| compound | space group | case | functional | theoretical E_g [eV] | expt. |
|---|---|---|---|---|---|
| ZrNbO4 | No. 11 | 6 GPa | PBE | 0.00 | - |
| cubic SrTiO3 | Pm-3m | +2.4% biaxial strain in the (110) plane | PBE0 | 3.88 | unstrained SrTiO3 (Pm-3m): band gap 3.2 eV (298 K) |
| wurtzite AlN | - | shear strain of +1.2% between the [0001] and [11-20] directions | HSE06@PBE | 5.61 | unstrained AlN (P63mc): band gap 6.28 eV |
| PbSnAs2 | No. 160 | - | r²SCAN | 0.53 | - |
| Hf2SnGeO8 | No. 71 | under biaxial strain of +1% in the (100) plane | r²SCAN | 2.64 | - |
| 2H-AgGaO2 | P63/mmc | - | HSEsol | 2.06 | AgGaO2 (3-layer polytype, R-3m): band gap 2.5 eV (powder, diffuse reflectance) |
| In2AsSb | No. 115 | under biaxial strain of +3% in the (001) plane | TPSS | 0.00 | InAs0.50Sb0.50 (alloy, zinc blende, F-43m): band gap 0.11 eV (film, 5 K, magneto-infrared transmission) |
| PdAuAg6 | No. 123 | -2.4% biaxial (001) strain at constant perpendicular cell length | LDA | 0.00 | - |
| Hf2TaC3 | No. 139 | - | rSCAN | 0.00 | - |
| alpha-Sr3P2O8 | No. 166 | under biaxial strain of -0.8% in the (0001) plane | LDA | 5.80 | - |
| Na2Hf3Cl8 | No. 160 | +4.5% biaxial (11-20) strain at constant perpendicular cell length | PBE0@PBE | 1.56 | - |
| InGa3Se3S | P3m1 | +2.4% biaxial strain in the (0001) plane | HSE06@PBE | 0.95 | - |
| AgCu2Au | P3m1 | +1.2% biaxial strain in the (10-10) plane | r²SCAN | 0.00 | - |
| In3AlGa2Sb6 | No. 157 | - | PBE | 0.00 | - |
| A-type Y2O3 | P-3m1 | - | PBEsol | 4.11 | Y2O3 (Ia-3): band gap 5.6 eV (approximate) |
| CePbGa2O6 | No. 155 | -2.25% uniaxial deformation along [0001] | HSE06 | 1.39 | - |
| YInAl2O6 | No. 164 | in the unit cell of ScInAl2O6 | r²SCAN | 3.81 | - |
| zinc-blende MgO | - | - | PW91 | 3.38 | MgO (rock-salt, Fm-3m): band gap 8.0 eV (approximate value) |
| VW | R-3m | - | WC | 0.00 | - |
| NbAsP | No. 8 | -0.75% uniaxial deformation along [010] | PW91 | 0.00 | - |
| ScYAl2As4 | I4/mmm | - | PBEsol | 0.00 | - |
| CsTlNb2O7 | P4/mmm | at 4 GPa | PBEsol | 0.00 | - |
| Fe5Ni3 | No. 5 | - | PBEsol | 0.00 | - |
| Zn2SSe | No. 115 | - | PBE | 1.48 | - |